AlSb (F-43m), +2.4% biaxial strain in the (111) plane, other dimensions held by PBEsol (remark: doubtful) => mean electronic relative permittivity 12.70, long-wavelength refractive index (mean over directions) 3.564 [observed: unstrained AlSb (F-43m): refractive index = 3.18; unstrained AlSb (cubic, F-43m): electronic permittivity = 10.24]
NbNO (I41md) by SevenNet-l3i5+D3(BJ) (machine-learned potential) => volume 13.4 Å³ per atom [observed: NbNO (P21/c): volume = 10.65 Å³/atom (diffraction)]
Ta5HfC6 (P-3m1) by PBE => formation energy -0.72 eV per atom
Mo1 Re1 S4 (P-6m2), 1.5 GPa by r2SCAN+rVV10 => density of states within about 0.2 eV of the Fermi level 0.511 states/eV per atom
Hg2STe (R3m), -0.75% uniaxial strain along [11-20] by optB88-vdW => volume 32.2 Å³ per atom
bcc molybdenum by rSCAN => density of states within about 0.2 eV of the Fermi level 0.573 states/eV per atom, mean Fermi velocity 8.370 10⁵ m/s
La3YC (Pm-3m) by PBEsol => formation energy 0.09 eV per atom
Ag2 Pd1 Sn1 (Pm), ε_[001] = -3%, uniaxial by PBEsol => lattice constant a 5.201 Å, lattice constant b 4.680 Å, lattice constant c 5.607 Å, density 10.73 g/cm³, mean distance to the nearest neighbour 2.780 Å, shortest distance from Sn to its first shell of neighbours 2.748 Å
arsenic selenide (As2Se3), two-dimensional (2D) nanosheet, uniaxial ε = +1.6% along the shortest lattice translation by HSE06@PBE => calculated band gap 2.24 eV
Br1 I7 Pb2 Sn2, two-dimensional (2D) nanosheet, +1% equibiaxial in-plane strain by PBE (remark: doubtful) => electron affinity 4.12 eV
GaBP2 (P-4m2) by PBEsol => elastic constant C33 228.1 GPa, elastic constant C44 100.7 GPa
Ga1 Ta1 (P4/mmm) by r²SCAN => density of states within about 0.2 eV of the Fermi level 0.389 states/eV per atom, mean Fermi velocity 6.774 10⁵ m/s
hcp gold by r²SCAN => mean Fermi velocity 13.45 10⁵ m/s, shear modulus (Hill average) 23.41 GPa, Young's modulus (Hill average) 66.79 GPa, elastic constant C11 189.9 GPa, elastic constant C12 146.8 GPa, elastic constant C13 123.6 GPa [observed: Au (fcc, Fm-3m): shear modulus = 28 GPa (293 K), Young's modulus = 80 GPa (298 K)]
MgY2Te4 (P-6m2), +1% biaxial strain in the (0001) plane by r²SCAN => calculated band gap 1.36 eV
Cu2 In1 O4 Sc1 (P2/m) by LAK (remark: doubtful) => hole mass (harmonic mean over directions) 4.137 m_e
C1 Ga1 Sc3 (Pm-3m) by SCAN (remark: doubtful) => density of states within about 0.2 eV of the Fermi level 0.117 states/eV per atom
β-quartz GeO2 (P6222) by PBEsol => formation energy -1.58 eV per atom [observed: GeO2 (phase not stated): formation enthalpy = -138.7 kcal/mol, or -2.005 eV/atom (crystalline)]
Bi2 Cr1 O8 Ti1 (C2), in the unit cell of Bi2TiMoO8 by PBE (remark: doubtful) => mean distance to the nearest neighbour 1.876 Å, mean distance from the Cr site to its 4 nearest neighbours 1.672 Å
Cs2CuBiI6 (P4/mmm) by PET-MAD-S 1.6 (machine-learned potential) => lowest optical phonon at the zone centre (negative if imaginary) -85.57 cm⁻¹
hcp iron (P63/mmc) by PBE (remark: doubtful) => density of states within about 0.2 eV of the Fermi level 1.280 states/eV per atom, mean Fermi velocity 3.591 10⁵ m/s
C2 Mo3 N4 Nb3 (P-3m1) by PET-MAD-S 1.6 (machine-learned potential) (remark: without LO-TO splitting) => highest zone-center phonon frequency 585 cm⁻¹
B4 N3 P1 (Pmm2) by GFN1-xTB (tight binding) => lowest optical phonon at the zone centre (negative if imaginary) 311.9 cm⁻¹
Co1 Fe2 Pd5 (P4/mmm), (100) biaxial strain, ε = -0.75% by BLYP => density of states within about 0.2 eV of the Fermi level 0.681 states/eV per atom, spin polarisation near the Fermi level -60.55 %, largest spin moment on one atom 3.144 μB
La1 Ni1 O4 Sc1 (I4mm) by revTPSS => density of states within about 0.2 eV of the Fermi level 0.287 states/eV per atom, spin polarisation near the Fermi level -55.73 %, largest spin moment on one atom 0.463 μB
BaSrCrO3 (Imm2) by PBEsol (remark: not the ground state) => volume 15.8 Å³ per atom
alpha-SnSe (Pnma), +2.25% uniaxial strain along [010], other dimensions held by GW (G0W0 from PBE) => calculated smallest direct gap 1.087 eV [observed: unstrained SnSe (orthorhombic layered Pmcn, Pnma): smallest direct gap = 1.05 eV (300 K, polarised white-light reflection/transmission)]
Cs1 Li3 S2 (P-3m1), (0001) biaxial strain, ε = +2% by PBE => calculated smallest direct gap 2.856 eV
TiW3Co8 (P-4m2), on the lattice of TiNb3Co8 by PBE (remark: doubtful: the run may have ended in a false, metastable or unconverged electronic or spin state) => net magnetic moment 0.00 μB per atom
Al1 Cu1 (P-6m2), ε_[1-100] = +1%, uniaxial by EAM (force field) => volume 12.9 Å³ per atom [observed: unstrained Al1 Cu1 (C2/m): volume = 14.03 Å³/atom (diffraction)]
Cu5 Ni1 Ti4 (P4/mmm) by optB88-vdW (remark: doubtful) => largest spin moment on one atom 0.561 μB
iron carbide (Fe3C) (Pnma), (100) biaxial strain, ε = -0.75% by PBEsol => volume 9.0 Å³ per atom [observed: unstrained Fe3C (Pnma): volume = 9.68 Å³/atom (180 K, diffraction)]
Si1 Sn1 (F-43m) by MS2 => energy relative to the P-3m1 structure -75.30 meV/atom